r²SCAN predicts that BaCu4As2 (space group R-3m) has an E_f of -0.4 eV/atom.
HSEsol gives Ag8InGa7Te8S8 (space group P1) a magnetization M of 0.0 Bohr magnetons per atom.
r2SCAN+rVV10 predicts that Ag(SeO3)Br (space group P-1) has a V/N of 18 Å3/atom.
a search for hops corrected in HSE06 (with a learned potential, which alone relaxed some or all structures) gives K2NiF4-type barium orthostannate (ion: Cu, by: interstitial, directions: 1) (remark: here with no correction for the supercell's size) a HSE06 diffusion barrier for interstitial copper along the most favourable path of 0.598 eV.
r²SCAN gives Pd2Ga (space group Pnma) a magnetization M of 0.0 Bohr magnetons per atom.
In the lab, Ti3O (P-31c) shows a volume of 13.72 Å³/atom (diffraction). r2SCAN+rVV10 gives Ti3O (space group P-31c) a V/N of 13 Å3/atom.
r²SCAN gives a (115)-oriented surface of TaNi15Cu4 (space group P4/mmm) an E_ads of H2O (r2SCAN) of -0.97 eV, an E_ads of NH3 (r2SCAN) of -1.31 eV and a r2SCAN adsorption energy difference (H2O minus NH3) of 0.348 eV.
the study of doping limits (r2SCAN, against HSE06's band edges) gives rutile tin dioxide (space group P4_2/mnm) an n-type doping limit below the CBM of -2.52 eV, a p-type dopability limit above the valence band edge of 0.58 eV and a min(n-type doping limit below CBM, p-type doping limit above VBM) of -2.52 eV.
r2SCAN, against HSE06's band edges predicts that interstitial Zn in BeCdGe2As4 (space group I-4) has an energy separation between the deepest defect level and the nearest band edge of 0.19 eV.
r²SCAN gives a (110)-oriented surface of D03 triiron silicide a surface energy per unit area of 2.1 J m-2.
r²SCAN predicts that a (301)-oriented surface of Ag8Al (space group I4/mmm) has an E_ads of H2O (r2SCAN) of -0.34 eV, an E_ads of NH3 (r2SCAN) of -0.65 eV and a r2SCAN adsorption energy difference (H2O minus NH3) of 0.306 eV.
r²SCAN gives interstitial Mn in hexagonal strontium aluminate (space group P6_3) a single-atom manganese binding energy in the host of -3.84 eV, a V(host + one Mn atom) − V(host) of 6.2 Å^3 and a net spin moment change of the simulation cell after inserting one manganese atom of 5 μ_B.
r²SCAN gives a (001)-oriented surface of YNiSi2 (space group Cmcm) (non-spin-polarized) a surface energy per unit area of 1.5 J m-2.
r²SCAN predicts that ZrCuSiAs (space group P4/nmm) has an E_ads(H) from r2SCAN of -0.67 eV, an E_ads of CH3 (r2SCAN) of 0.17 eV and a ΔE(H*) − ΔE(CH3*) computed with r2SCAN of -0.83 eV.
r²SCAN predicts that interstitial F in magnesium heptaboride (MgB7) (space group Imma) (remark: may include the filling of a band) has a single-atom fluorine binding energy in the host of 1.49 eV.
a hybrid's calculation of manganese's light (HSE06 ΔSCF on r2SCAN+U's structure, scaled to measurement) predicts that Ca4NF5 (space group Immm) has a luminescence energy of divalent manganese of 2.204 eV.
r2SCAN+rVV10 gives CuHg2BSe4 (space group I-4) an elongation of the equilibrium crystal shape of 1, a flatness of the minimum-surface-energy crystal shape of 1.12, a Wulff area fraction of the main facet family of 67 %, a ⟨γ⟩_Wulff of 0.40 J m-2, a nanoparticle formation energy (size 5 nm) of -0.129 eV/atom and a sphericity of the equilibrium crystal shape of 0.92.
r2SCAN+rVV10 predicts that the (110) surface of cubic perovskite BaNbO3 (space group Pm-3m) has a surface energy per unit area of 1.8 J m-2.
r2SCAN+rVV10 predicts that interstitial C in ordered CdTe0.2Se0.8 (space group P3m1) (remark: with the framework broken) has a single-atom carbon binding energy in the host of -5.05 eV.
r²SCAN gives Ag2MgSnTe4 (space group I-42m) a V/N of 34 Å3/atom.
HSE gives BaSrTi2O6 (space group P4/mmm) an electron Fermi-surface complexity factor calculated with the HSE06 hybrid functional of 3.9, a HSE06 conduction-band effective mass in the light-mass direction of 0.68 mₑ, a me* (HSE06, heaviest direction) of 0.71 mₑ, a minimum vertical separation between the two lowest conduction bands near the CBM (HSE06) of 0.00 eV, an assured HSE06 conduction-band complexity factor of 3.9 and an assured electron density-of-states effective mass (HSE06) of 1.73 mₑ.
HSE06 with spin-orbit coupling where it matters, over all directions predicts that ordered In1.5Ga0.5O3 (space group R-3) has a me* of 0.23 mₑ.
r²SCAN gives a (170)-oriented surface of GdNiGa2 (space group Cmcm) a surface energy per unit area of 1.3 J m-2.
r2SCAN+U predicts that a (100)-oriented surface of Cu2NiTeO6 (space group I2_12_12_1) has a surface energy per unit area of 1.4 J m-2.
r²SCAN predicts that a neutral vanadium vacancy in Sr5V3O13 (space group P6_3/m) has a vacancy-induced change in total magnetic moment of 1 μ_B.
r²SCAN predicts that a (100)-oriented surface of Nb14S5 (space group Pnma) has a r2SCAN E_ads(H2O, molecular) of -0.89 eV.
r2SCAN+rVV10 predicts that LiMn2I6 (space group P-31m) has an elongation of the equilibrium crystal shape of 1, a flatness of the minimum-surface-energy crystal shape of 1.73, a Wulff area fraction of the main facet family of 35 %, a ⟨γ⟩_Wulff of 0.17 J m-2, a nanoparticle formation energy (size 5 nm) of -0.781 eV/atom and a sphericity of the equilibrium crystal shape of 0.88.
r²SCAN predicts that interstitial C in Zr6N5 (space group C2/m) has a single-atom carbon binding energy in the host of 1.80 eV, a V(host + one C atom) − V(host) of 1.4 Å^3 and a net spin moment change of the simulation cell after inserting one carbon atom of 0.00 μ_B.
r2SCAN+rVV10 gives a (100)-oriented surface of RbSb (space group P2_1/c) an ionization potential (IP) of 2.6 eV.
r²SCAN predicts that a (010)-oriented surface of CrB-type ThCo (non-spin-polarized) has a surface energy per unit area of 1.0 J m-2.
a fit to the RPA's screening (on r2SCAN's bands) gives BaMgO2 (space group P3_121) a screening wave vector of 1.31 Å⁻¹.
r2SCAN+rVV10 predicts that MgHgSn2As4 (space group I-4) has an E_f of -0.2 eV/atom.